Simulation summary

Within r2SCAN+D3(BJ), F<sub>6</sub>NO<sub>2</sub>Sb (Cmmm, no. 65) (remark: doubtful) is found to have a unit-cell parameter a of 6.795 Å, a unit-cell parameter b of 6.843 Å, a lattice constant c of 5.552 Å and an average nearest-neighbour interatomic distance of 1.664 Å. Measurements on it find a = 6.812, b = 7.352, c = 5.566 Å (150 K, X-ray diffraction, on the paper's own axes).
Within r2SCAN, the strontium cobalt oxide SrCo<sub>2</sub>O<sub>3</sub> (Cmmm, no. 65) is found to have a unit-cell parameter a of 3.851 Å, a unit-cell parameter b of 11.38 Å, a lattice constant c of 3.569 Å, a theoretical density of 5.382 g cm⁻³, an average nearest-neighbour interatomic distance of 1.982 Å and a minimum distance from Sr to its nearest neighbors of 2.625 Å.
Within HSE06, the lanthanum palladium oxide La<sub>4</sub>PdO<sub>7</sub> (C2/m, no. 12) (under uniaxial strain of -1% in the [001] direction) is found to have a unit-cell parameter a of 13.35 Å, a unit-cell parameter b of 4.055 Å, a lattice constant c of 9.257 Å, a theoretical density of 7.003 g cm⁻³, an average nearest-neighbour interatomic distance of 2.224 Å and a minimum distance from Pd to its nearest neighbors of 2.015 Å. When La4PdO7 (C2/m) is measured, a = 13.469, b = 4.026, c = 9.448 Å (diffraction, on the paper's own axes).
Sc3O (P63/mcm) was studied in PBEsol, where its unit-cell parameter a equals 5.578 Å, its lattice constant c equals 5.253 Å, its theoretical density equals 3.539 g cm⁻³ and its average nearest-neighbour interatomic distance equals 2.205 Å.